DFT results

HSE gives Ca3V2O7 (I4/mmm) (using the Sr3V2O7 cell parameters) a total magnetic moment per atom of 0.2 μ_B/atom. As measured, SnSe (Fm-3m) has a volume of 27.27 Å³/atom (diffraction). r²SCAN+rVV10 predicts that SnSe (P63mc) has a volume per atom of 29 Å³/atom. r²SCAN predicts that CaMnAsH (P4/nmm) (at p = 5 GPa) has an average DOS within approximately ±0.2 eV of the Fermi level of 0.375 states/eV per atom, a DOS spin polarization near EF of -15.68 % and a largest on-site spin moment of 2.193 Bohr magnetons. HSE predicts that W3CrO12 (Cm) (at 15 GPa) has a calculated band gap of 2.2 eV. PBEsol+DMFT predicts that Ni6GaAl5 (Cmmm) has a maximum dynamically screened moment of a d shell in the paramagnetic state of 0.045 Bohr magnetons, a maximum instantaneous local moment of a d shell of 0.937 Bohr magnetons and a quasiparticle mass renormalization of 1.161. r²SCAN predicts that ordered Mg0.8Hg0.2S (R-3m) has a crystallographic density Dx of 4.151 g/cm3, an average nearest-neighbor distance ⟨dNN⟩ of 2.621 Å, an a-axis lattice constant of 3.723 Å, a unit cell dimension c of 45.80 Å and a mean distance between the magnesium site and the 6 closest atoms of 2.611 Å. LDA predicts that AgZnSeH (R-3m) has a calculated min. direct gap of 1.774 eV. HSEsol predicts that La4RhCu3 (Pmm2) has a volume per atom of 24 Å³/atom. In experiments on CoPt (CuAuI type, P4/mmm) at ambient pressure, the ordered moment is 1.6 μB (for Co, atomically ordered). r²SCAN gives CoPt (R-3m) (at 9 GPa) an average DOS within approximately ±0.2 eV of the Fermi level of 0.860 states/eV per atom, an avg. Fermi velocity vF of 4.505 10⁵ m/s, a DOS spin polarization near EF of -62.45 % and a largest on-site spin moment of 2.009 Bohr magnetons. r²SCAN+D3(BJ) predicts that C10H16O5 (P1) (at p = 2 GPa) (remark: without LO-TO splitting) has a highest Γ-point phonon frequency of 3459 cm⁻¹. HSE06+BSE predicts that CaSnC2O6 (R-3) has a median optical transition energy of 6.892 eV. GGA-PBEsol gives SrCaMg2Cu4 (P4/mmm) (+1% uniaxial strain parallel to [100]) a calculated band gap of 0.0 eV.